Ru<sub>3</sub>CrV<sub>4</sub> (P4/mmm), on the lattice of V4CrFe3
functional: DFT (PBEsol)
mean distance to the nearest neighbour: 2.445 Å
mean distance from the Ru site to its first shell of neighbours: 2.603 Å

AuPb (P63/mmc), on the lattice of AuSn
functional: DFT (r2SCAN)
mean distance to the nearest neighbour: 2.838 Å
mean distance from the Pb site to its 6 nearest neighbours: 2.878 Å

CO2-III (Cmce), at 2 GPa
functional: PBEsol+D3(BJ)
hole mass (harmonic mean over directions): 2.563 m_e

Zn<sub>2</sub>TlI<sub>5</sub> (C2), on the lattice of CsZn2I5
functional: HISS+SOC
calculated band gap: 3.72 eV

wolframite-type WNiO<sub>4</sub>, spins up-up-down-down
functional: HLE16
largest spin moment on one atom: 1.499 μB
expt.: WNiO4 (P2/c): ordered moment 2.25 μB (for Ni, by neutron diffraction, on a single crystal)

AgNCO (P2<sub>1</sub>/m), at 3 GPa
functional: GLLB-SC
electron effective mass: 1.40 m_e

In<sub>4</sub>Te<sub>3</sub> (Pnnm), -1.5% biaxial strain in the (100) plane
functional: DFT (r2SCAN)
volume: 32.4 Å³/atom
expt.: unstrained In4Te3 (Pnnm): volume 31.62 Å³/atom (diffraction)

C<sub>6</sub>H<sub>5</sub>N<sub>3</sub>OS (P2<sub>1</sub>), at 2 GPa
functional: PET-MAD-S 1.6+D3(BJ) (machine-learned potential)
lowest optical phonon at the zone centre (negative if imaginary): 39.41 cm⁻¹

NiFeTaTi (F-43m)
functional: MACE-MPA-0 (machine-learned potential)
volume: 13.9 Å³/atom

Al<sub>4</sub>CoGd<sub>2</sub>Si<sub>2</sub> (I4/mmm)
functional: DFT (PBEsol)
density: 5.582 g/cm³
mean distance to the nearest neighbour: 2.592 Å
lattice constant a: 4.069 Å
lattice constant c: 19.32 Å
mean distance from the Co site to its 8 nearest neighbours: 2.408 Å
expt.: a = 4.11, c = 19.415 Å (295 K, powder X-ray diffraction)

TaCa<sub>2</sub>ScO<sub>6</sub> (Fm-3m)
functional: MACE-MPA-0 (machine-learned potential)
lowest optical phonon at the zone centre (negative if imaginary): -226.1 cm⁻¹

InSiTe<sub>3</sub> (P-31m), +4.5% shear strain between [11-20] and [1-100]
functional: DFT-LDA
median energy of the optical transitions: 2.831 eV

C4H2N2Te4 (P21/c), at 4.5 GPa
functional: rVV10
lattice constant a: 4.638 Å
lattice constant b: 12.37 Å
lattice constant c: 6.915 Å
density: 5.116 g/cm³
mean distance to the nearest neighbour: 1.509 Å

La4MoSbSe2 (P2/m)
functional: DFT (PBEsol)
density: 6.566 g/cm³
mean distance to the nearest neighbour: 2.960 Å
lattice constant a: 7.650 Å
lattice constant b: 4.199 Å
lattice constant c: 7.698 Å
β of the conventional cell: 107.7 °

Al<sub>3</sub>Zr<sub>5</sub>C (P6<sub>3</sub>/mcm)
functional: DFT (r2SCAN)
lattice constant a: 8.311 Å
lattice constant c: 5.635 Å
density: 5.410 g/cm³
mean distance to the nearest neighbour: 2.625 Å

Sn<sub>2</sub>CdPb<sub>5</sub>Te<sub>8</sub> (Cm)
functional: DFT (r2SCAN)
calculated smallest direct gap: 0.936 eV